First-principles data

compound; space group; case; functional; remark; result; experiment
ThAsS; P4/nmm, No. 129; -; r²SCAN+rVV10; -; "photon-energy span of the hyperbolic band 1.05 eV; chroma in the L*a*b* color space 12; L* colour parameter 64; CIE a* 11; b* 5; minimum plasma frequency over polarization directions 1.52 eV"; -
Th4C3N; Pm-3m, No. 221; -; linear response in PBEsol; -; λ 0.69; -
SrInPO4; Pnma; -; r²SCAN+rVV10 with independent particles and HSE06's gap, where absorption reaches 1 per μm; by direct transitions alone, 0.14 eV above the indirect gap; photon energy at which the absorption coefficient reaches 1 μm⁻¹ 4.09 eV; -
ScCoC; P42/mmc; -; r²SCAN; -; "density ρ 4.93 g/cc; crystal binding energy relative to isolated atoms 5.84 eV/atom; density of states at the Fermi level 0.38 per eV per atom"; -
Sr3PbSe4; I4/mmm; -; r²SCAN+rVV10; -; average volume per atom 30 Å^3/atom; -
TiY2SiO7; Pm, No. 6; -; r²SCAN; -; "density ρ 4.09 g/cc; crystal binding energy relative to isolated atoms 6.91 eV/atom"; -
KNaLuF5; C2221; -; r²SCAN+rVV10; -; average volume per atom 14 Å^3/atom; -
Be4PtIr2; I4/mmm, No. 139; -; r²SCAN+rVV10; -; "density ρ 13.91 g/cc; decomposition energy ΔEd (compound minus competing phases) 8 meV/atom; crystal binding energy relative to isolated atoms 5.92 eV/atom; density of states at the Fermi level 0.24 per eV per atom"; -
V2O5; Cmcm; -; r²SCAN+rVV10; -; "conduction-band density of states effective mass 0.93 mₑ; electron effective mass in the lightest direction 0.26 mₑ; energy separation to the next conduction band at the CBM 0.17 eV; density of states effective mass of holes mdh 6.31 mₑ; hole effective mass in the lightest direction 1.15 mₑ; energy separation to the next band at the valence band maximum 0.03 eV"; -
half-Heusler SnPtTh; -; element: Sn; PBEsol, harmonic; -; "minimum PBEsol ω_opt at Γ (< 0 if imaginary) 113 1/cm; highest Γ-point phonon frequency without LO-TO splitting (PBEsol) 143 1/cm; lowest cell-doubling zone-boundary phonon frequency from PBEsol (imaginary frequencies given as negative) 61 1/cm; most negative phonon frequency (PBEsol, 0 if no imaginary modes) 0 1/cm; maximum phonon frequency (PBEsol) 160 1/cm; centroid of the PBEsol phonon density of states 106 1/cm"; -
BiLiS2; P4/nmm, No. 129; -; HSE; -; calculated band gap 1.2 eV; -
SrMg2Al2N4; P4/m; -; r²SCAN; -; "density ρ 3.69 g/cc; decomposition energy ΔEd (compound minus competing phases) -40 meV/atom; crystal binding energy relative to isolated atoms 4.78 eV/atom"; -
Li4ZnAl3; R3m; -; r²SCAN; -; "density ρ 2.37 g/cc; decomposition energy ΔEd (compound minus competing phases) -15 meV/atom; crystal binding energy relative to isolated atoms 2.55 eV/atom; density of states at the Fermi level 0.18 per eV per atom"; -
K4P3H7; R3, No. 146; -; r²SCAN; -; magnetization M 0.0 μB per atom; -
AgTlI2; I4/mcm, No. 140; -; r²SCAN, of the electrons alone, at long wavelengths; -; "linear birefringence 0.063; optical refractive index 2.480"; -
CuFeS2; I-42d; -; HSE; -; calculated minimum direct band gap 1.71 eV; CuFeS2 (I-42d): smallest direct gap 0.76 eV (film, spectroscopic ellipsometry)